DFT results

- tetragonal Y₃UN₄ [I4/mmm, tetragonal]: r2SCAN volume 14.7 Å^3/atom
- monoclinic Ti₂O₃ [C2/c, monoclinic]: r²SCAN+U calculated Eg^dir 1.02 eV
- orthorhombic RbPr₂CuSe₄ [Cmcm, orthorhombic]: PBE enthalpy of formation -1.50 eV atom⁻¹
- cubic Ti₂NiOs [Fm-3m, cubic]: r2SCAN largest site-resolved magnetic moment 0.69 μ_B, saturation magnetisation μ_0M_s 0.00 T, absolute value of the spin polarization at EF 0.0 %, energy gain of the FM state over the most stable alternative spin configuration -49 meV per magnetic atom
- triclinic ZnMo₆S₈ [P-1, triclinic]: r2SCAN enthalpy of formation -0.77 eV atom⁻¹
- tetragonal YOCl [P4/nmm, tetragonal]: r²SCAN+rVV10 enthalpy of formation -3.51 eV atom⁻¹ [experimental value: formation enthalpy = -1005 kJ/mol (powder, 298 K, solution calorimetry in 4 N HCl)]
- monoclinic La₂Co₁₃Si₄ [C2/m, monoclinic]: PBE volume 13.1 Å^3/atom
- tetragonal HfPdAu [P4/nmm, tetragonal]: r2SCAN net magnetic moment μ 0.00 μ_B/atom